Calculated properties

With DFT (PBEsol), we obtain for CuTePSe in R3m a mean atomic volume of 23 Å³/atom.
Calculations on rhombohedral Ti<sub>3</sub>NiS<sub>6</sub> in R-3 with GFN1-xTB (tight binding) (remark: doubtful: it relaxed to a cell whose proportions differ from the given one's by over 8%) yield a mean atomic volume of 17 Å³/atom. Measurements on it find a volume of 16.95 Å³/atom (diffraction).
Calculations on Pt6ZnSb in P4/mmm (+1.2% biaxial strain in the (001) plane) with r2SCAN meta-GGA yield a mean atomic volume of 16 Å³/atom.
Calculations on Ba2HfNbO6 in Fm-3m (biaxial ε∥ = +1%, (111) plane) with DFT (PBEsol) yield a mean atomic volume of 14 Å³/atom.
Calculations on stillwellite-type PbBPO<sub>5</sub> with r2SCAN meta-GGA yield a mean atomic volume of 12 Å³/atom. Experimentally, it has a volume of 11.55 Å³/atom (diffraction).
Calculations on Ca3NiMnO6 in R-3c (-3.6% biaxial strain in the (11-20) plane) with r2SCAN meta-GGA (remark: not the ground state) yield a mean atomic volume of 11 Å³/atom.
Calculations on β-MoGe2 in I4/mmm (+1.5% uniaxial strain along [100]) with PET-OMat-S (machine-learned potential) yield a mean atomic volume of 16 Å³/atom. When unstrained MoGe2 (Pnma) is measured, the volume is 15.65 Å³/atom (diffraction).
With r2SCAN meta-GGA, we obtain for tetragonal ordered PbS<sub>0.25</sub>Te<sub>0.75</sub> in P4/mmm (+1% uniaxial strain along [001]) a mean atomic volume of 33 Å³/atom.
Calculations on cubic Cs<sub>2</sub>TlCrF<sub>6</sub> in Fm-3m with LDA+U yield a mean atomic volume of 18 Å³/atom.
With r2SCAN meta-GGA, we obtain for monoclinic Cd<sub>3</sub>S<sub>2</sub>Te in Cm (+3% biaxial strain in the (001) plane) a mean atomic volume of 29 Å³/atom.
With PET-OMat-S (machine-learned potential), we obtain for rhombohedral GaB<sub>4</sub>Sb<sub>3</sub>P<sub>2</sub> in R3m a mean atomic volume of 18 Å³/atom.
With DFT (PBEsol), we obtain for rhombohedral B<sub>7</sub>N<sub>5</sub>P<sub>2</sub> in R3m (+1.5% biaxial strain in the (11-20) plane) a mean atomic volume of 8 Å³/atom.